Calculated properties

In experiments on NbN (P-6m2), the volume is 10.44 Å³/atom (diffraction). DFT (r2SCAN) gives WC-type niobium nitride (space group P-6m2, no. 187) an atomic volume of 10.8 A^3/atom. PET-MAD-S 1.6 (machine-learned potential) predicts that Zn3S2Se (space group P3m1, no. 156) (biaxially strained by -1.2% in the (11-20) plane) has an atomic volume of 20.3 A^3/atom. PBE+D3(BJ) predicts that molybdenum sulfide selenide (space group P-6m2, no. 187) (biaxially strained by +1.5% in the (0001) plane) has an atomic volume of 18.9 A^3/atom. PET-OMat-S+D3(BJ) (machine-learned potential) gives ordered AsSbS1.5Se1.5 (space group R3m, no. 160) (pressure: 1 GPa) an atomic volume of 22.8 A^3/atom. PBE+D3(BJ) predicts that NbSSe (space group P63mc, no. 186) has an atomic volume of 20.0 A^3/atom. PET-OMat-S+D3(BJ) (machine-learned potential) gives ordered W0.5Mo0.5S2 (space group P-6m2, no. 187) (biaxially strained by -2% in the (0001) plane) an atomic volume of 17.0 A^3/atom. PET-MAD-S 1.6 (machine-learned potential) gives W2IrPt (space group Pmm2, no. 25) an atomic volume of 15.1 A^3/atom. DFT-PBEsol gives CdMnTe2 (space group P-3m1, no. 164) an atomic volume of 25.2 A^3/atom. PET-OMat-S (machine-learned potential) predicts that In2GaSb3 (space group I-4m2) has an atomic volume of 34.3 A^3/atom. DFT-PBEsol gives L12 LuAl3 (space group Pm-3m, no. 221) (biaxially strained by +2% in the (001) plane) an atomic volume of 18.6 A^3/atom. Measurements on ZnTe (P63mc) find a volume of 27.59 Å³/atom (diffraction). CHGNet 0.3.0 (machine-learned potential) gives wurtzite zinc telluride (space group P63mc, no. 186) an atomic volume of 29.6 A^3/atom. DFT-PBEsol predicts that ordered In0.8Ga0.2P0.8As0.2 (space group Cm, no. 8) has an atomic volume of 24.8 A^3/atom.